Simulation summary

At the DFT (PBE) level, GaAlSb2 (space group R3m) shows a calculated band gap of 0.15 eV. According to r2SCAN meta-GGA, ordered MgS0.6Te0.4 (space group I-4m2) has a calculated smallest direct gap of 2.575 eV. At the MACE-MPA-0+D3(BJ) (machine-learned potential) level, Cs2MgS2O6 (space group R-3m) shows an energy of formation of -2.01 eV/atom. At the DFT (PBE) level, AgCuF2 (space group P4/mmm) shows an energy of formation of -0.80 eV/atom. According to PW91, BaRuO3 (space group Imma) (at the lattice parameters of SrRuO3) has a density of states within about 0.4 eV of the Fermi level of 0.667 states/eV per atom. At the Stillinger-Weber (force field) level, CdZnSeTe (space group Pmm2) (-1.6% biaxial strain in the (100) plane) shows a volume of 27.5 Å³/atom. According to DFT (PBEsol), a 2D slab of VSSe (at the lattice parameters of MoSSe) has a mean distance to the nearest neighbour of 2.380 Å, a height between the outermost atoms of 3.073 Å and a mean distance from the V site to its 6 nearest neighbours of 2.405 Å. According to HSE06@PBE, SbInSe2Te (space group R3m) (remark: doubtful: the step to a band edge, which was taken from another method's bands, may not hold here) has a calculated smallest direct gap of 0.391 eV. According to PET-OMat-S (machine-learned potential), antifluorite Mg2Ge (space group Fm-3m) (remark: without LO-TO splitting) has a top optical phonon of 249 cm-1. As measured, unstrained KF (Fm-3m) has a band gap of 10.8 eV. At the GW (G0W0@LDA) level, rock-salt KF (+0.5% strain applied along the [111] axis) shows a calculated band gap of 10.17 eV. At the r2SCAN meta-GGA level, InAlB2N4 (space group Pm) shows a mean electron mass of 0.37 m_e. Measurements on NiAl3 (Pnma) find a formation enthalpy of -150.6 kJ/mol. At the DFT (PBEsol) level, NiAl3 (space group C2/m) shows an energy of formation of -0.23 eV/atom. At the DFT (PBE) level, BaIn4Si3 (space group P4/mmm) shows a lattice constant a of 4.767 Å, a lattice constant c of 9.296 Å, a density of 5.352 g/cm³, a mean distance to the nearest neighbour of 2.872 Å, a shortest distance from Ba to its first shell of neighbours of 3.573 Å and a longest distance from Ba to its first shell of neighbours of 3.784 Å. At the rev-vdW-DF2 level, PbReS2Se2 (space group P3m1) (at 1.5 gigapascals) shows a change in volume of -4.226 %. At the GW (G0W0@LDA) level, CaCl2-type CaBr2 shows a calculated band gap of 6.77 eV. At the DFT (PBEsol) level, MgGeN2 (space group P3m1) (at 8 gigapascals) shows a lowest optical phonon at the zone centre (negative if imaginary) of 147.7 cm⁻¹.